[PBEsol] Mg8Si3GeO16 (Pm, No. 6): electron effective mass m* = 0.43 mₑ
[HSE06] Ca3Pd2 (P4/mbm), (100) surface, 15.4 Å film: computed E_gap = 0.00 eV
[PET-OMat-S (machine-learned potential)] MnCo2Sn (Fm-3m): mean atomic volume = 13.4 Å^3/atom; vs expt.: volume 13.57 Å³/atom (diffraction)
[PBEsol] Ba4PdSeI2 (P2/m, No. 10), neutral palladium interstitial, supercell size: 32 atoms: electronic density of states near the Fermi level (within about 0.4 eV) = 0.643 states/eV per atom
[PBEsol] La2Pt2In (P4/mbm, No. 127): mean atomic volume = 23.9 Å^3/atom
[TM] ScRu4Sn6 (I-42m, No. 121), (001) face, thickness t = 14.6 Å: computed E_gap = 0.00 eV
[r2SCAN] Hg3Zn2Te5 (Imm2, No. 44), (100) face, thickness t = 6.7 Å: surface energy = 0.22 J/m2
[PET-OMat-S (machine-learned potential)] V4MoAl (P4/mmm, No. 123), neutral carbon interstitial, pure-element reservoirs, 24-atom supercell: defect formation enthalpy ΔHf = 0.24 eV
[HSE06] Au9AgIn2 (P4/mmm, No. 123): electronic density of states near the Fermi level (within about 0.4 eV) = 0.259 states/eV per atom
[SG4] W2N3 (P63/mmc, No. 194), carbon incorporated on the nitrogen sublattice (3-fold site), sublattice concentration 1/24: electronic density of states near the Fermi level (within about 0.4 eV) = 0.397 states/eV per atom
[WC] MgPb2Se3 (P-3m1, No. 164), (10-10) face, thickness t = 10.8 Å: EA = 3.73 eV
[PBEsol] BaIrO3 (C2/c), La substituting for Ba (10-fold site), 1 in 6: substitution energy E_sub = -1.58 eV
[vdW-DF-cx] HfCrP (Pnma, No. 62): electronic density of states near the Fermi level (within about 0.4 eV) = 0.852 states/eV per atom, spin polarisation near the Fermi level = 31.04 %, largest single-site spin moment (m_max) = 0.863 μ_B
[PBEsol] Hf5NbIn2 (I4/mmm, No. 139): lowest ω_opt(Γ) (< 0 if imaginary) = 74.05 cm^-1
[r2SCAN] HfCo2P2 (P-3m1, No. 164): mean atomic volume = 13.7 Å^3/atom
[PBEsol] Co3Cu3S8 (R-3m, No. 166): electronic density of states near the Fermi level (within about 0.4 eV) = 0.577 states/eV per atom